| Crystal | Symmetry | Theory | Volume [Å³ per atom] | measured |
|---|---|---|---|---|
| LaYAl₄ | F-43m | r²SCAN | 21 | - |
| Cs₃Bi₂Cl₉ (cesium nonachlorodibismuthate) | P-3m1 | r2SCAN+rVV10 | 33 | - |
| Sr₂In₄Ga₃Al | P-4m2 | r²SCAN | 25 | - |
| Cs₃SrMn₂Br₉ | P-3m1 | r2SCAN+U+rVV10 | 34 | - |
| Rb3Tl3HgCl8 | R-3m | r2SCAN+rVV10 | 35 | - |
| YTiSn | P4/nmm | r²SCAN | 24 | - |
| V₈MoCr₂ | C2/m | r²SCAN | 13 | - |
| Ce₄Te₃S₄ | C2/m | r2SCAN+rVV10 | 31 | - |
| Ca₂Pd₃Bi₄ | I4/mmm | r2SCAN+rVV10 | 25 | - |
| FeVAsO6 | P42nm | r2SCAN+U | 10 | - |
| BiTiBO₅ | C2/c | r²SCAN | 11 | - |
| CaLaIr₂Ga | Imm2 | r²SCAN | 21 | - |
| FeCmTeO₆ | P-31c | r2SCAN+U | 13 | - |
| CaGa₂Te₄ | Cccm | r2SCAN+rVV10 | 31 | - |
| NiSn | Pbam | r²SCAN | 16 | volume = 16.26 Å³/atom (diffraction) |
| Cs3La2DySe6 | C2/m | r2SCAN+rVV10 | 34 | - |
| NaBeBO₃ | P-1 | r²SCAN | 10 | - |
| RbNbCl₆ | R-3 | r2SCAN+rVV10 | 27 | - |
| NaAgCuF₅ | C2/c | r²SCAN | 13 | - |
| MgMnSe2 | R3m | r2SCAN+rVV10 | 25 | - |
| Zr₆AgC₄ | Cmcm | r²SCAN | 15 | - |
| Fe4Ni5Pt3 | P-1 | r²SCAN | 12 | - |
| Y₂Pd₃Au₃ | R32 | r²SCAN | 19 | - |
| MgTiIr₄Zn₂ | P4/mmm | r²SCAN | 14 | - |